DFT results

Compound  Symmetry  System  Functional  Remark  Highest phonon wavenumber at q = 0 (without LO–TO splitting) [cm⁻¹]  observed
hexagonal InMn  P6/mmm, No. 191  -  HSE12  without LO-TO splitting  235  -
In4AlSb3P2  Cm  +1% biaxial strain in the (001) plane  PET-OMAD-S (machine-learned potential)  without LO-TO splitting  394  -
tetragonal MoGaO4F  P4/nmm, No. 129  -  DFT (PBEsol)  without LO-TO splitting  980  -
Ti2HgCl4  C2/m  at 1.5 GPa  PET-OMAD-S+D3(BJ) (machine-learned potential)  without LO-TO splitting  397  -
FePt2Ni  P4/mmm  -  HSEsol  without LO-TO splitting  247  -
tetragonal Pd6NbSb  P4/mmm, No. 123  -  PET-OMAD-S (machine-learned potential)  without LO-TO splitting  193  -
RbKSeS  P3m1  -  PET-MAD-S 1.6 (machine-learned potential)  without LO-TO splitting  363  -
rhombohedral SnCdSeTe  R3m, No. 160  -  PET-OMAD-S (machine-learned potential)  without LO-TO splitting  181  -
monoclinic Ag4SrBa3Se6  Cm, No. 8  -1.5% (100) biaxial strain  DFT (r2SCAN)  without LO-TO splitting  177  -
rhombohedral YRb3Cl6  R-3, No. 148  -  HISS  without LO-TO splitting  266  -
tetragonal CrLu2O6  I-42m, No. 121  -  DFT (PBEsol)  without LO-TO splitting  967  -
orthorhombic V3HfN4  Pmm2, No. 25  -  MACE-MPA-0 (machine-learned potential)  without LO-TO splitting  599  -
tetragonal Pt2Nb  I4/mmm, No. 139  -  DFT (r2SCAN)  without LO-TO splitting  171  -
monoclinic ZnAsS3  C2/m, No. 12  -  HSE06+D3(BJ)  without LO-TO splitting  451  -
hexagonal In3Ti4  P6/mmm, No. 191  -  PET-MAD-S 1.6 (machine-learned potential)  without LO-TO splitting  300  -
Mg3VO4  P2/c  -1.2% biaxial strain in the (100) plane  DFT (PBEsol)  without LO-TO splitting  590  -
monoclinic Zr2HfN  C2, No. 5  uniaxial [100] strain of -0.5%  MACE-MPA-0 (machine-learned potential)  without LO-TO splitting  479  -
tetragonal Fe2Sr2OS2Cl2  I4/mmm, No. 139  uniaxial [001] strain of +2%  MACE-MPA-0 (machine-learned potential)  without LO-TO splitting  289  -
tetragonal HgLuYO2  I4mm, No. 107  using the YLuAgO2 cell parameters  DFT (PBEsol)  without LO-TO splitting  538  -
tetragonal InRhIrTi  I-4m2, No. 119  -  MACE-MPA-0 (machine-learned potential)  without LO-TO splitting  228  -
LiInTe2  P-3m1  -  PBE0+SOC  without LO-TO splitting  239  -
tetragonal SnAlRe  I4mm, No. 107  -  SOGGA  without LO-TO splitting  363  -
rhombohedral Sb2Se2Te  R-3m, No. 166  uniaxial [11-20] strain of -3%  DFT-LDA  without LO-TO splitting  195  -
cubic GaRhFeZr  F-43m, No. 216  under 9 GPa  DFT (PBEsol)  without LO-TO splitting  245  -
tetragonal Nb3Ta2Ti  P4/mmm, No. 123  -  DFT (r2SCAN)  without LO-TO splitting  209  -
monoclinic Mg3PI3  Pm, No. 6  -  vdW-DF2  without LO-TO splitting  383  -
hexagonal ordered Si0.5Ge0.5  P63mc, No. 186  +1% (10-10) biaxial strain  PET-MAD-S 1.6 (machine-learned potential)  without LO-TO splitting  405  Si0.5Ge0.5 (diamond-type random alloy, Fd-3m): highest zone-centre phonon 490 cm⁻¹ (film, 300 K, Raman scattering)
NbGaBr6  R-3  -  DFT (PBEsol)  without LO-TO splitting  205  -
wurtz-stannite copper zinc silicon sulfide  -  -  DFT (r2SCAN)  without LO-TO splitting  516  -
tetragonal AgPN2  I-42d, No. 122  -  DFT (PBEsol)  without LO-TO splitting  1060  -
trigonal MoTiGeC3  P3m1, No. 156  -1.6% (0001) biaxial strain  PET-MAD-S 1.6 (machine-learned potential)  without LO-TO splitting  757  -
tetragonal Ga2AuAgSe4  I-4, No. 82  -  DFT (PBEsol)  without LO-TO splitting  235  -